DFT results

Crystal & Symmetry & System & Functional & Remark & Result & measured \\
\hline
tetragonal ScAgTe2 & No. 113 & - & r²SCAN & - & ΔEf -0.93 eV atom⁻¹ & - \\
tetragonal VPd5Au2 & No. 139 & (1 0 0) face, 9.8 Å film & PBEsol & - & mean density of states in a window of roughly ±0.2 eV centred on EF 0.847 states/eV per atom; spin polarization around the Fermi energy 34.00 %; maximum local spin moment 1.161 Bohr magnetons & - \\
tetragonal ZnAs2 & No. 96 & (1 0 0) face, 8.0 Å film & HSE06 & - & theoretical energy gap 0.70 eV & bulk ZnAs2 (monoclinic, P21/c): band gap = 1.05 eV (exciton optical spectroscopy) \\
Heusler ScNi2Al & - & (1 1 0) face, 6.3 Å film & r²SCAN & doubtful & mean density of states in a window of roughly ±0.2 eV centred on EF 0.650 states/eV per atom & - \\